## hexagonal Sc$_{2}$Al (space group P6$_{3}$/mmc, no. 194)
r²SCAN+D3 results
cell volume per atom: 21 A^3/atom

## cubic BAs (space group F-43m)
SCAN results
cell volume per atom: 14 A^3/atom
experiment: volume 13.63 Å³/atom (diffraction)

## hexagonal Sc$_{5}$Ge$_{3}$ (space group P6$_{3}$/mcm, no. 193)
r²SCAN+rVV10 results
cell volume per atom: 20 A^3/atom

## rock-salt RbBr
RPBE results
cell volume per atom: 48 A^3/atom
experiment: volume 40.65 Å³/atom (diffraction)

## bixbyite In2O3 (space group Ia-3)
DFT (LDA) results
cell volume per atom: 13 A^3/atom
experiment: volume 12.94 Å³/atom (diffraction)

## orthorhombic Ba$_{2}$HgS$_{5}$ (space group Pnma, no. 62)
MS2 results
cell volume per atom: 28 A^3/atom
experiment: volume 27.67 Å³/atom (293 K, diffraction)

## LiInS2 (space group Pna21)
vdW-DF-cx results
cell volume per atom: 23 A^3/atom
experiment: volume 22.43 Å³/atom (diffraction)

## 3R-ZrCl$_{2}$
MS2 results
cell volume per atom: 23 A^3/atom
experiment: volume 21.33 Å³/atom (diffraction)

## Zn2GeO4 (space group R-3)
RPBE results
cell volume per atom: 14 A^3/atom
experiment: volume 13.41 Å³/atom (diffraction)

## cubic MgS (space group F$\bar{4}$3m, no. 216)
r²SCAN+rVV10 results
cell volume per atom: 23 A^3/atom
experiment: MgS (Fm-3m): volume 17.61 Å³/atom (diffraction)

## tetragonal Nd$_{4}$InSbS$_{9}$ (space group P4$_{3}$2$_{1}$2, no. 96)
hybrid DFT (HSE06) results
cell volume per atom: 24 A^3/atom
experiment: volume 23.53 Å³/atom (293 K, diffraction)

## pyrochlore Y2Ti2O7 (space group Fd-3m)
PBE0 results
cell volume per atom: 12 A^3/atom
experiment: volume 11.70 Å³/atom (293 K, diffraction)

## cubanite (CuFe$_{2}$S$_{3}$)
HSE06+D3 results
remark: D3 may have made this false
cell volume per atom: 18 A^3/atom
experiment: volume 18.58 Å³/atom (diffraction)

## matlockite-type BaClF (space group P4/nmm, no. 129)
DFT-PBE results
cell volume per atom: 24 A^3/atom
experiment: volume 23.25 Å³/atom (diffraction)

## tetragonal PdPb$_{2}$ (space group I4/mcm, no. 140)
r²SCAN+D4 results
cell volume per atom: 23 A^3/atom
experiment: volume 22.95 Å³/atom (diffraction)

## Cu3Au-type Pd$_{3}$Sn
vdW-DF2 results
cell volume per atom: 18 A^3/atom
experiment: volume 15.61 Å³/atom (diffraction)

## half-Heusler TiCoSn
BEEF-vdW results
cell volume per atom: 18 A^3/atom
experiment: volume 17.97 Å³/atom (diffraction)

## tetragonal BaTiO3 (space group P4mm)
revPBE results
cell volume per atom: 14 A^3/atom
experiment: volume 12.81 Å³/atom (298 K, diffraction)

## monoclinic KEuSiS$_{4}$ (space group P2$_{1}$, no. 4)
DFT-PBEsol results
cell volume per atom: 25 A^3/atom
experiment: volume 24.64 Å³/atom (170 K, diffraction)

## B20 PtAl (space group P2$_{1}$3, no. 198)
PBE0 results
cell volume per atom: 14 A^3/atom

## K2CrO4 (space group Pnma)
PET-OMATPES (a learned potential that was trained on r²SCAN), at its own relaxed structure and not DFT's results
cell volume per atom: 17 A^3/atom
experiment: volume 16.84 Å³/atom (diffraction)

## filled skutterudite CeOs$_{4}$P$_{12}$
OFR2 results
cell volume per atom: 16 A^3/atom

## α-BeBr$_{2}$
rev-vdW-DF2 results
cell volume per atom: 26 A^3/atom
experiment: volume 26.77 Å³/atom (diffraction)

## KInSe2 (space group C2/c)
revTPSS results
cell volume per atom: 33 A^3/atom
experiment: volume 31.17 Å³/atom (diffraction)